First-principles data

Crystal & Space group & System & Method & Volume [Å3/atom] & experiment \\
\hline
Cd$_{2}$HgZnS$_{4}$ & P3m1, trigonal & ordered P3m1 structure with 30% unlike-atom pairs & Stillinger-Weber (force field) & 23.5 & - \\
tetragonal BaTiO3 & P4mm & -0.75% biaxial strain in the (100) plane & DFT (PBE) & 13.4 & unstrained BaTiO3 (P4mm): volume = 12.86 Å³/atom (diffraction) \\
HfSSe & P$\bar{3}$m1, trigonal & pressurized to 2 GPa & PBE+D3(BJ) & 21.8 & - \\
MoSiC$_{2}$ & P6$_{3}$mc, hexagonal & biaxially strained by +2% in the (10$\bar{1}$0) plane & DFT (PBEsol) & 11.8 & - \\
TiMo$_{4}$ & R$\bar{3}$m, rhombohedral & - & DFT (PBEsol) & 15.8 & - \\
Sr$_{3}$Ni$_{6}$P$_{2}$As$_{4}$ & Immm, orthorhombic & - & DFT (PBE) & 17.5 & - \\
Zr$_{2}$Mo$_{2}$C$_{3}$Si & P6$_{3}$mc, hexagonal & +1.5% strain applied along the [1$\bar{1}$00] axis & r2SCAN meta-GGA & 13.0 & - \\
NbMo & Cmmm, orthorhombic & biaxially strained by -2% in the (001) plane & SCAN & 16.2 & - \\
Sn$_{4}$Pb$_{2}$Se$_{3}$Te$_{3}$ & P2/m, monoclinic & pressurized to 4 GPa & r2SCAN meta-GGA & 28.6 & - \\
CuZnO2 & P3m1 & - & DFT (PBEsol) & 11.5 & - \\
Co$_{2}$PtPd & P4mm, tetragonal & biaxially strained by -1.2% in the (110) plane & EAM (force field) & 12.9 & - \\
HfZrNbN3 & Imm2 & - & PET-OMAD-S (machine-learned potential) & 11.2 & - \\
Ta$_{3}$Nb$_{2}$VN$_{6}$ & P$\bar{6}$, hexagonal & - & PET-OMAD-S (machine-learned potential) & 10.9 & - \\
Pb$_{2}$ZrHfO$_{6}$ & Pmm2, orthorhombic & - & r2SCAN meta-GGA & 14.4 & - \\
BaMgSe2O7 & Ama2 & - & SevenNet-0+D3(BJ) (machine-learned potential) & 13.4 & - \\
InAlO3 & R3c & +0.5% biaxial strain in the (10-10) plane & DFT (PBE) & 10.6 & - \\
Si$_{2}$CGe & I$\bar{4}$2d, tetragonal & biaxially strained by -1.5% in the (100) plane & DFT (PBEsol) & 14.6 & - \\
3R-tantalum diselenide & - & - & r²SCAN+D3(BJ) & 22.1 & TaSe2 (P63/mmc): volume = 21.58 Å³/atom (diffraction) \\
Ca$_{2}$OF$_{2}$ & Cmmm, orthorhombic & - & DFT (PBEsol) & 14.4 & - \\
α-quartz silicon dioxide & P3$_{2}$21, trigonal & - & RPBE & 13.9 & volume = 12.57 Å³/atom (diffraction) \\
Zr3GeO8 & Pmmm & +2% uniaxial strain along [010] & LAK & 12.5 & unstrained Zr3GeO8 (I-42m): volume = 10.91 Å³/atom (diffraction) \\
CuSn$_{4}$ & Ccce, orthorhombic & biaxially strained by +3% in the (010) plane & MACE-MPA-0 (machine-learned potential) & 25.3 & - \\
Nb$_{2}$Ta$_{3}$Ru$_{3}$ & R$\bar{3}$m, rhombohedral & pressurized to 3 GPa & DFT (PBE) & 16.6 & - \\
Sc2YN3 & P-3m1 & - & SevenNet-0 (machine-learned potential) & 12.6 & - \\